Computed values

When Sr (Fm-3m) is measured, the shear modulus is 6.03 GPa, the Young's modulus is 15.6 GPa, the C11 is 14.7 GPa (single crystal, 298 K), the C12 is 12.04 GPa (from measured phonon spectra), the C44 is 9.9 GPa (from measured phonon spectra) and the Poisson's ratio is 0.28 (fcc, polycrystal, derived from measured elastic moduli). We ran GGA-PBEsol on Sr (Fm-3m) and found that its shear modulus (Hill average) is 6.41 GPa, its Young's modulus (Hill average) is 16.44 GPa, its elastic constant C11 is 15.89 GPa, its elastic constant C12 is 10.92 GPa, its elastic constant C44 is 11.83 GPa and its Poisson's ratio (Hill average) is 0.282.
We ran PET-OMat-S (machine-learned potential) on Au<sub>2</sub>AgIn intermetallic (No. 139) and found that its shear modulus (Hill average) is 12.27 GPa, its Young's modulus (Hill average) is 35.28 GPa, its elastic constant C11 is 104.7 GPa, its elastic constant C12 is 81.81 GPa, its elastic constant C13 is 93.74 GPa and its elastic constant C33 is 105.0 GPa.
We ran GGA-PBEsol on Ru3Zr2Si (P-3m1) and found that its shear modulus (Hill average) is 96.41 GPa, its Young's modulus (Hill average) is 252.6 GPa, its highest zone-centre vibration of the computed cell is 250.5 cm⁻¹, its energy of mixing from RuSi and RuZr in the Pm-3m structure is -19.72 meV/atom, its Poisson's ratio (Hill average) is 0.310 and its longitudinal speed of sound in a polycrystal is 6.153 km/s.
We ran PET-OMat-S (machine-learned potential) on Ba<sub>2</sub>Mg<sub>4</sub>Se<sub>5</sub>S (No. 5) and found that its shear modulus (Hill average) is 23.89 GPa, its Young's modulus (Hill average) is 60.95 GPa, its highest zone-centre vibration of the computed cell is 285.4 cm⁻¹, its energy of mixing from BaMg2S3 and BaMg2Se3 in the Immm structure is 0.607 meV/atom, its Poisson's ratio (Hill average) is 0.276 and its longitudinal speed of sound in a polycrystal is 4.298 km/s.